{"compound": "monoclinic ZrMoO4", "space_group": "P21", "method": "PBEsol", "N(E) within ~0.4 eV of EF [states/eV per atom]": 0.405}
{"compound": "orthorhombic PbZnSeTe", "space_group": "Fmmm", "method": "PBE", "N(E) within ~0.2 eV of EF [states/eV per atom]": 0.330}
{"compound": "hexagonal Sb", "space_group": "P63/mmc", "method": "PBE+SOC", "remark": "doubtful", "energy relative to the Pm-3m phase [meV atom⁻¹]": 208.1}
{"compound": "SrMnSbF", "space_group": "P4/nmm", "system": "+3% uniaxial strain along [001]", "method": "PBEsol", "magnetic moment per atom [μB per atom]": 0.00}
{"compound": "monoclinic MgZn3O4", "space_group": "C2/m", "method": "LDA", "formation energy [eV/atom]": -1.94}
{"compound": "trigonal Zr3Nb3C4", "space_group": "P3m1", "method": "r²SCAN", "V/N [Å3/atom]": 14.6}
{"compound": "trigonal Ge3S2Se", "space_group": "P-3m1", "method": "PBE", "remark": "without LO-TO splitting", "ω_max(Γ) [cm⁻¹]": 248}
{"compound": "orthorhombic Sn4SSe2Te", "space_group": "Pmm2", "system": "(001)-plane biaxial strain: -2%", "method": "LDA", "strain energy [meV atom⁻¹]": 7.808, "mean in-plane normal stress in the tension-positive convention [GPa]": -2.389}
{"compound": "wurtzite InP", "space_group": "P63mc", "observed": "InP (P63mc): band gap = 1.42 eV (nanostructure, 300 K, photoluminescence)", "method": "PBE", "calculated Eg^dir [eV]": 0.504}
{"compound": "trigonal Si3C2Ge", "space_group": "P3m1", "system": "under an applied pressure of 4.5 GPa", "method": "LDA", "N(E) within ~0.4 eV of EF [states/eV per atom]": 0.206}
{"compound": "SrTiO3", "space_group": "Imma", "system": "-2.4% biaxial strain in the (001) plane, other dimensions held", "observed": "SrTiO3 (Pm-3m): electron mass = 1.8 mₑ (roughly, a density-of-states mass, at light doping, below 9 K, from the electronic specific heat, on Nb-doped single crystals)", "method": "r2SCAN+rVV10", "conduction-band effective mass [m₀]": 0.65}
{"compound": "trigonal RuCoNiSi6", "space_group": "P3m1", "system": "[11-20]–[0001] shear strain: +0.75%", "method": "PBEsol", "mean NN distance [angstrom]": 2.319, "minimum first-shell coordination distance d_min of Si [angstrom]": 2.264, "distance from Si to its farthest first-shell neighbor [angstrom]": 2.912}